## TaVCN (R3m)
PET-MAD-S 1.6 (machine-learned potential) results
energy of formation: -0.94 eV per atom

## Sn<sub>2</sub>STe (Pm), +1.5% biaxial strain in the (010) plane, other dimensions held
PBEsol results
mean distance to the nearest neighbour: 2.765 Å
shortest distance from S to its first shell of neighbours: 2.627 Å
longest distance from S to its first shell of neighbours: 2.726 Å

## CdP<sub>2</sub> (I4<sub>1</sub>22), +4.5% shear strain between [110] and [001]
WC results
mean electron mass: 0.33 electron masses

## Sr<sub>2</sub>MnGe<sub>2</sub>O<sub>8</sub> (P4bm)
PBE+U results
volume: 15.1 Å³ per atom

## beta-GaS (P6<sub>3</sub>/mmc), +4.5% biaxial strain in the (0001) plane
LDA results
remark: without LO-TO splitting
top optical phonon: 339 cm⁻¹
measured: unstrained GaS (layered hexagonal, P63/mmc): highest zone-centre phonon 359 cm⁻¹ (Raman spectroscopy)

## tetradymite-type Sb<sub>2</sub>SeTe<sub>2</sub> (R-3m), +0.75% uniaxial strain along [11-20]
rev-vdW-DF2 results
energy relative to the unstrained cell: 0.302 meV/atom
uniaxial stress, positive in tension: 0.420 GPa

## CoRh (P-6m2)
r2SCAN results
net moment: 1.38 μB per atom

## Pb<sub>2</sub>GaNbO<sub>6</sub> (P4/mmm)
PBE results
remark: doubtful
mean electron mass: 0.40 electron masses